Computed values

GGA-PBEsol gives CoPtSi4 in P4/mmm (at 6 GPa) a volume per atom of 13.6 Å^3/atom. GFN1-xTB (tight binding) predicts that wurtzite GaP in P63mc (-2.25% biaxial strain in the (11-20) plane) has a volume per atom of 21.9 Å^3/atom. As measured, unstrained GaP (F-43m) has a volume of 20.24 Å³/atom (diffraction). r²SCAN predicts that CuGeZr in I4/mmm has a volume per atom of 16.3 Å^3/atom. MACE-MPA-0 (machine-learned potential) predicts that Co$_{8}$N in Fm$\bar{3}$m has a volume per atom of 10.3 Å^3/atom. AM05 predicts that AgAlSc$_{2}$ in P4/mmm has a volume per atom of 19.3 Å^3/atom. GGA-PBEsol predicts that V5Cr3 in R32 has a volume per atom of 12.4 Å^3/atom. r²SCAN gives MgIrAgIn in F-43m a volume per atom of 17.0 Å^3/atom. HSE predicts that GaMnPtRh in F$\bar{4}$3m has a volume per atom of 14.3 Å^3/atom. r2SCAN+SOC gives Ag$_{2}$Cu$_{2}$Se$_{4}$Ti in I$\bar{4}$2m a volume per atom of 22.4 Å^3/atom. DFT-LDA gives CuNiP in F$\bar{4}$3m a volume per atom of 12.0 Å^3/atom. HSEsol gives MgRh$_{2}$Si in Fm$\bar{3}$m a volume per atom of 12.8 Å^3/atom. B3PW91 predicts that Fr$_{2}$I$_{6}$MgZn in P$\bar{3}$m1 has a volume per atom of 43.7 Å^3/atom. rSCAN predicts that AlLaSSe in Pm (biaxially strained by +0.8% in the (001) plane) has a volume per atom of 24.0 Å^3/atom. r2SCAN+rVV10 gives F$_{4}$La$_{2}$S$_{2}$Sr in I4/mmm (biaxially strained by +0.5% in the (001) plane) a volume per atom of 18.0 Å^3/atom. DFT-LDA predicts that Ru$_{3}$V$_{2}$ in I4/mmm has a volume per atom of 13.2 Å^3/atom. r²SCAN predicts that ordered Sn$_{0.5}$Ge$_{0.2}$Si$_{0.3}$ in Imm2 has a volume per atom of 27.7 Å^3/atom. MACE-MPA-0 (machine-learned potential) gives As$_{2}$La$_{3}$Sb in P$\bar{3}$m1 a volume per atom of 31.5 Å^3/atom. GGA-PBEsol predicts that rhombohedral BaO$_{3}$Ti has a volume per atom of 12.7 Å^3/atom. As measured, BaO3Ti (R3m) has a volume of 12.83 Å³/atom (diffraction). GGA-PBEsol predicts that AlGa$_{6}$N$_{7}$ in R3m has a volume per atom of 11.2 Å^3/atom. HSE12s gives Nb$_{2}$O$_{8}$PbSr in C2/m a volume per atom of 17.0 Å^3/atom. DFT-LDA predicts that ordered CdTe$_{0.25}$Se$_{0.75}$ in P$\bar{4}$3m has a volume per atom of 28.2 Å^3/atom. BEEF-vdW predicts that O$_{2}$Si in C2 has a volume per atom of 17.3 Å^3/atom. Measurements on O2Si (P3121) find a volume of 12.58 Å³/atom (diffraction). r²SCAN predicts that O$_{4}$Pb$_{2}$V in I4/mmm has a volume per atom of 13.5 Å^3/atom. GGA-PBEsol gives Hf$_{2}$NbSb in P4/mmm a volume per atom of 20.1 Å^3/atom.